First-principles data

Compound	Symmetry	Case	Method	Remark	Result	experiment
In2GaAlN4	P21	+4.5% shear strain between [100] and [010]	PET-MAD-S 1.6 (machine-learned potential)	-	lowest Γ-point phonon frequency excluding acoustic modes (imaginary reported as negative) 103.6 cm^-1	-
tetragonal Ba2 O6 Ti1 Zr1	P4/mmm, #123	(001) biaxial strain, ε = +1.2%	MACE-MPA-0 (machine-learned potential)	-	E$_{strain}$ 3.805 meV per atom; average in-plane normal stress (+ tensile, − compressive) 3.480 GPa	-
orthorhombic C3 Ge1 Pb4	Amm2, #38	-	DFT-r2SCAN	-	volume 21.9 Å^3/atom	-
Tl2CdGeTe4	I-42m	+2% uniaxial strain along [001]	PET-MAD-S 1.6 (machine-learned potential)	-	volume 33.2 Å^3/atom	unstrained Tl2CdGeTe4 (I-42m): volume 31.08 Å³/atom (175 K, diffraction)
Se1 Te1 W1	-	two-dimensional (2D) nanosheet	DFT-r2SCAN	doubtful	EA 3.10 eV	-
hexagonal ordered W$_{0.5}$Mo$_{0.5}$Se$_{2}$	P$\bar{6}$m2, #187	+3.6% biaxial strain in (0001), no Poisson relaxation	PBE+D3(BJ)	-	lowest Γ-point phonon frequency excluding acoustic modes (imaginary reported as negative) 24.00 cm^-1	-
monoclinic C2 Nb2 Sr1	P2/m, #10	+2% biaxial strain in (010), no Poisson relaxation	TPSS	-	calculated energy band gap 0.00 eV	-
orthorhombic Ge1 Mo1 Si3 Zr1	Amm2, #38	-	DFT-PBE	-	near-Fermi-level density of states (DOS, window half-width ≈ 0.2 eV) 0.399 states/eV per atom	-
cubic barium dichloride	Fm$\bar{3}$m, #225	-	DFT-PBE	-	calculated energy band gap 5.49 eV	-
trigonal Mg1 Se6 Zn5	P3m1, #156	-	SevenNet-0 (machine-learned potential)	-	Hill-averaged shear modulus G$_{H}$ 21.30 GPa; Young's modulus (Voigt–Reuss–Hill average) 56.54 GPa; C$_{11}$ 83.63 GPa; C$_{12}$ 43.57 GPa; C$_{13}$ 34.29 GPa; C$_{33}$ 100.0 GPa	-
YRu3Al2	P6/mmm	-	DFT-PBEsol	-	near-Fermi-level density of states (DOS, window half-width ≈ 0.2 eV) 1.206 states/eV per atom	-
Hf1 Se1 Te1	-	two-dimensional (2D) nanosheet	PW91	without LO-TO splitting	highest phonon wavenumber at q = 0 (without LO–TO splitting) 201 cm^-1	-